Task: estimate the HSE06 result for Ge$_{2}$SbScTe$_{5}$ in P3m1.
Answer: calculated lowest direct bandgap 0.660 eV

Q: What does PBEsol give for ordered Mg$_{0.6}$Zn$_{0.4}$O in R-3m (-1% uniaxial strain along [1-100])?
A: The strain energy per atom is 0.777 meV/atom and the stress along the uniaxial loading direction (positive for tension) is -2.642 GPa.

Q: What does LAK give for ordered Cd$_{0.75}$Mg$_{0.25}$ in R-3m?
A: The volume per atom is 23.6 Å³/atom.
In the lab, Cd0.75Mg0.25 (P63/mmc) shows a volume of 21.22 Å³/atom (diffraction).

Task: estimate the PBEsol result for NiPtCo$_{2}$ in C2/m.
Answer: density of electronic states g(E) within roughly 0.2 eV on either side of the Fermi level 1.060 states/eV per atom, average band velocity magnitude at E$_{F}$ 2.957 10⁵ m/s, electron spin polarization in an energy window around E$_{F}$ -67.41 % and largest local spin magnetic moment μ$_{spin}$ 1.747 μ_B